Simulation summary

Task: estimate the r2SCAN result for SrCa2As2 [P-3m1].
Answer: heat of formation -1.4 eV atom⁻¹

Task: estimate the r2SCAN result for Sc3AlGeO8 [Cm] (remark: doubtful).
Answer: conduction-band effective mass 0.90 m₀

Q: What does mBEEF give for Mg3Te2Cl2 [I213]?
A: The hole conductivity effective mass (directional harmonic mean) is 0.791 m₀.

Task: estimate the PBEsol result for Ca4Zn [I4/mmm].
Answer: cell volume per atom 33 Å³/atom

Task: estimate the HSE06 result for HfTaMo2C4 [Cmmm].
Answer: heat of formation -0.4 eV atom⁻¹

Task: estimate the PBEsol result for Rb2Na2TiSe4 [C222].
Answer: mean high-frequency relative permittivity 3.797 and static refractive index n(0) averaged over directions 1.948

Q: What does PBEsol give for Be3ZnSeTe3 [Pm]?
A: The heat of formation is -0.4 eV atom⁻¹.

Q: What does EV93 give for MgAg2SiTe4 [I-42m]?
A: The hole conductivity effective mass (directional harmonic mean) is 0.311 m₀.

In the lab, Bi2O3 (phase not stated) shows a band gap of 2.8 eV (n-type).
Q: What does LDA give for epsilon-bismuth sesquioxide (+1.5% (100) biaxial strain)?
A: The theoretical energy band gap is 2.0 eV.

Q: What does r2SCAN give for Mg2ZnCd3Se4Te2 [P1] (remark: doubtful)?
A: The hole conductivity effective mass (directional harmonic mean) is 0.340 m₀.

Task: estimate the MACE-MPA-0+D3(BJ) (machine-learned potential) result for Ba2ZrPdO6 [Fm-3m].
Answer: cell volume per atom 14 Å³/atom

Task: estimate the PBEsol result for La3NOS2 [C2/m] (+2.25% shear strain between [100] and [010]).
Answer: total (electronic + ionic) dielectric constant 18

Q: What does PBEsol on HSE06 bands with spin–orbit coupling give for GeSi3 [P3m1] (remark: doubtful)?
A: The hole mobility in the ab plane at 300 K is 4470 cm²/(V s), the hole drift mobility μ_p (∥ c, T = 300 K) is 1941 cm²/(V s), the average hole mobility in the strained plane at 300 K is 4470 cm²/(V s) and the hole mobility μ_h normal to the plane of strain at 300 K is 1941 cm²/(V s).

Task: estimate the HSE03 result for Gd2Co2Si5Ge [Amm2].
Answer: theoretical energy band gap 0.0 eV

Q: What does PBEsol give for yttrium orthoniobate [F-43m]?
A: The total (electronic + ionic) dielectric constant is 4.

When MnCr2S4 (Fd-3m) is measured, the ordered moment is 4.7 μB (powder, for Mn, 4.2 K, neutron diffraction).
Task: estimate the LDA result for manganese thiochromite [P-1].
Answer: maximum spin magnetic moment on a single atom 4.067 μ_B

Task: estimate the r2SCAN result for FeCo2In4 [I4/mmm] (remark: doubtful: the run may have ended in a false, metastable or unconverged electronic or spin state).
Answer: total magnetic moment per atom 0.6 Bohr magnetons per atom

Task: estimate the OFR2 result for BaSrLaTaO6 [Cm].
Answer: cell volume per atom 15 Å³/atom

Q: What does PBEsol give for Zr3PdZn2 [P4/mmm]?
A: The heat of formation is -0.4 eV atom⁻¹.

Q: What does PET-MAD-S 1.6+D3(BJ) (machine-learned potential) give for La2SeF2Cl2 [R-3m]?
A: The bulk modulus is 48 GPa.

Task: estimate the PBEsol result for SrCaAuSb [F-43m] (remark: without LO-TO splitting).
Answer: highest-frequency Γ mode without LO–TO splitting 153 cm^-1

Q: What does HISS give for Mg4TeSe3 [Pm-3m] (+1% (111) biaxial strain)?
A: The cell volume per atom is 22 Å³/atom.

Task: estimate the r2SCAN result for TiNbC2 [P-6m2].
Answer: electron-phonon resistivity at 300 K 16 uOhm cm

Q: What does PET-OMat-S (machine-learned potential) give for Sc3Bi2Te [C2/m]?
A: The cell volume per atom is 27 Å³/atom.

Q: What does PET-OMat-S (machine-learned potential) give for B2PAs [Pmc21] (+1.2% (001) biaxial strain) (remark: without LO-TO splitting)?
A: The highest-frequency Γ mode without LO–TO splitting is 737 cm^-1.

Q: What does PET-OMAD-S (machine-learned potential) give for Ba2TaNbO6 [Fm-3m]?
A: The cell volume per atom is 14 Å³/atom.

Q: What does vdW-DF give for Sn2OF2 [C2/m]?
A: The heat of formation is -2.0 eV atom⁻¹.

Q: What does r2SCAN give for CsNaCdS2 [I-4m2]?
A: The total (electronic + ionic) dielectric constant is 11.

Experimentally, Sn3SSe5 (alloy, P-3m1) has an optical gap of 1.41 eV (300 K, piezoreflectance).
Task: estimate the r2SCAN+D3(BJ) result for Sn3SSe5 [R3].
Answer: theoretical smallest valence-to-conduction band gap at the same k-point 1.186 eV

Q: What does PBEsol give for Au2Al2Se3S [P1]?
A: The bulk modulus is 69 GPa.

Q: What does GFN1-xTB (tight binding) give for Sn4SiGe5 [Imm2] (-3% (010) biaxial strain)?
A: The strain energy is 11.14 meV atom⁻¹ and the average in-plane normal stress (+ tensile, − compressive) is -2.144 GPa.

Q: What does r2SCAN give for ZrWIr6 [P4/mmm]?
A: The cell volume per atom is 15 Å³/atom.